According to HSE06, ilmenite CdTiO3 (space group R-3, No. 148) has a calculated minimum vertical gap between the valence and conduction bands of 4.76 eV. As measured, CdTiO3 (R-3) has a band gap of 3.98 eV (film, 125.07 nm, UV-Vis transmission).

According to r²SCAN+rVV10, Ti2V2C3 (space group C2/m, No. 12) has a formation energy from the elements of -0.8 eV atom⁻¹.

At the HSE06 level, Ba3Bi2O8 (space group R-3m, No. 166) shows a calculated minimum vertical gap between the valence and conduction bands of 2.93 eV.

At the r²SCAN+rVV10, without spin-orbit coupling, over all directions level, AgAlTeS (space group Cc, No. 9) shows an average electron effective mass of 0.19 m0.

At the r²SCAN+rVV10 level, the (20-1) surface of Ni2Te4I (space group C2/m) shows a surface energy of 0.3 J m⁻².

At the r²SCAN+rVV10 level, Cr3C2 (space group Cmcm) shows a formation energy from the elements of 0.0 eV atom⁻¹. In experiments on Cr3C2 (Pnma), the formation enthalpy is -85.1 kJ/mol (298 K).

According to the study of doping limits (r²SCAN, against HSE06's band edges), Mg2Te3O8 (space group C2/c, No. 15) has an n-type doping limit below the CBM of 1.28 eV and a Fermi-level limit for hole doping, measured upward from the top of the valence band of 1.06 eV.

At the GW (G₀W₀@r²SCAN) level, Zr2ON2 (space group C2/m, No. 12) (start: r²SCAN) shows a calculated VBM–CBM gap of 2.9 eV.

At the r²SCAN+rVV10 level, SmBr3 (space group Cmcm, No. 63) (remark: 4f moments left out) shows a total magnetic moment per atom of 0.0 μB per atom.

At the HSE06 level, Gd11InAl20O48 (space group F222, No. 22) shows a calculated minimum vertical gap between the valence and conduction bands of 5.89 eV and a calculated band gap including spin-orbit coupling of 5.87 eV.

According to r²SCAN+rVV10, Ca3MgTe4 (space group P4/mmm, No. 123) has a modulus of rigidity of 28 GPa and a Young modulus of 69 GPa.

At the HSE06 level, Zn23Be9O32 (space group P-4) (no spin) shows a mean atomic volume of 10 Å3/atom.

According to r2SCAN, RhPt3 (space group I4/mmm, No. 139) has a modulus of rigidity of 91 GPa and a Young modulus of 243 GPa. In the lab, RhPt3 (alloy, Fm-3m) shows a Young's modulus of 201.3 GPa (compiled from Darling).

According to HSE06, Ba2PbO3 (space group P-1, No. 2) has a calculated minimum vertical gap between the valence and conduction bands of 3.73 eV.

According to r2SCAN, PdSc7B24O48 (space group P1, No. 1) has a bulk modulus of 43 GPa.

According to r2SCAN, Ag16Cd8IrSi7O32 (space group P1) has a modulus of rigidity of 14 GPa and a Young modulus of 39 GPa.

According to r²SCAN+rVV10, CdZnS2 (space group P-4m2) has a mean atomic volume of 22 Å3/atom.

According to r2SCAN, MnFe2Ge3 (space group Cmmm, No. 65) has a bulk modulus of 106 GPa.

At the r2SCAN level, Y2GeAs (space group Cmcm) shows a mean atomic volume of 24 Å3/atom.

At the r2SCAN level, GdPd2Si2 (space group I4/mmm) shows a calculated VBM–CBM gap of 0.0 eV.

According to RPBE, Co4GaGe3(01-12) (space group R3, No. 146) has a surface energy of 1.2 J m⁻².

At the r²SCAN+U level, SmVO3 (space group Pnma, No. 62) shows a crystallographic density Dx of 7.12 g/cm3 and an energy relative to competing phases of -90 meV atom⁻¹. Experimentally, it has a density of 7.03 g/cm³ (perovskite, from unit-cell volume).

At the r2SCAN level, the (10-11) surface of Ba3ZnNb2O9 (space group P-3m1) shows a surface energy of 1.1 J m⁻².

According to the study of a defect (r²SCAN, against HSE06's band edges, with one trapped carrier's self-interaction removed), sodium on the zinc site (NaZn) in ordered Mg0.25Zn0.75S (space group P-43m, No. 215) has an energy of formation of the defect with the Fermi energy at the gap centre, in the growth limit that favours it of 0.43 eV.

According to r2SCAN, LiPtBi (space group F-43m, No. 216) has a total magnetic moment per atom of 0.0 μB per atom.

At the r2SCAN level, Mg2SiSe4 (space group I-4, No. 82) shows a total magnetic moment per atom of 0.0 μB per atom.

According to r²SCAN+rVV10, Cs8Au8RuI15Br8 (space group P1, No. 1) has a formation energy from the elements of -0.8 eV atom⁻¹.

According to r2SCAN, Mg17InAl11 (space group Cm, No. 8) has a modulus of rigidity of 26 GPa and a Young modulus of 67 GPa.

According to r²SCAN+rVV10, Cu2MgSiTe3S(0 0 1) (space group Cm, No. 8) (remark: may be polar) has a surface energy of 0.8 J m⁻².

According to the study of doping limits (r²SCAN, against HSE06's band edges), CdZn3O4 (space group P3m1) has an n-type doping limit below the CBM of -1.76 eV and a Fermi-level limit for hole doping, measured upward from the top of the valence band of 0.33 eV.

According to a hydrogen-like model (on r²SCAN+rVV10's band mass), magnesium on the bismuth site (MgBi) in BiSb7Te12 (space group C2/m, No. 12) (remark: a hydrogen-like estimate) has an acceptor charge transition level referenced to the VBM of 0.00 eV and a deepest defect level measured from the nearest band edge of 0.00 eV.

At the HSE06+D3 level, Zn2TeO5 (space group C2/c, No. 15) shows a calculated VBM–CBM gap of 3.4 eV.